Computed values

| Compound | Space group | Case | Method | Remark | Result | experimental value |
|---|---|---|---|---|---|---|
| Sn2HgO2Cl2 | C2/m, No. 12 | - | r²SCAN | - | D_calc 5.711 g/cm3; mean nearest-neighbour distance 2.358 Å; unit cell dimension a 11.95 Å; cell parameter along the b axis 3.793 Å; cell length c 8.491 Å; angle between the a and c axes of the conventional cell 125.2 degrees | - |
| CoPdNi2N | P4/mmm, No. 123 | - | GGA-PBEsol | - | lowest zone-center optical phonon frequency (negative if imaginary) 132.8 1/cm | - |
| NaIrS2 | R3m, No. 160 | - | PET-MAD-S 1.6 (machine-learned potential) | - | volume per atom 18.1 Å3/atom | - |
| Ca2ZnNi2 | Immm | - | MS2 | - | electronic density of states near the Fermi level (within about 0.2 eV) 0.495 states/eV per atom | - |
| W2TiSiC4 | P3m1, No. 156 | ε_biax = +1% in the (0001) plane | r²SCAN | - | lowest zone-center optical phonon frequency (negative if imaginary) 68.46 1/cm | - |
| Mg5TiAl2 | C222, No. 21 | - | HSE06 | - | theoretical band gap 0.00 eV | - |
| RuIrGa2 | P4/mmm | - | PET-OMAD-S (machine-learned potential) | - | arithmetic mean of the Voigt and Reuss shear moduli 91.57 GPa; polycrystalline Young's modulus (Hill) 240.6 GPa; ω_max(Γ) of the simulation cell 258.1 1/cm; excess enthalpy over a mechanical mixture of Pm-3m IrGa and Pm-3m RuGa -54.56 meV/atom; Hill-averaged Poisson ratio 0.314; polycrystalline longitudinal sound velocity 5.035 km s⁻¹ | - |
| Cs2SnHgBr6 | R-3 | - | PET-OMAD-S (machine-learned potential) | without LO-TO splitting | highest-frequency Γ mode without LO–TO splitting 141 1/cm | - |
| ZnAlCl4 | P-1, No. 2 | - | HSE06+D3(BJ) | - | formation energy from the elements -1.45 eV per atom | - |
| GaAl2N3 | P3m1, No. 156 | under biaxial strain of +2% in the (0001) plane, other dimensions fixed | GGA-PBEsol | - | theoretical band gap 2.71 eV | GaAl2N3 (alloy, P63mc): band gap 4.87 eV (film, optical transmittance and reflectance) |
| SiC | P3m1, No. 156 | - | r²SCAN | - | lowest zone-center optical phonon frequency (negative if imaginary) 171.9 1/cm | - |
| TiMo2Ru | Immm, No. 71 | - | GGA-PBEsol | - | formation energy from the elements -0.22 eV per atom | - |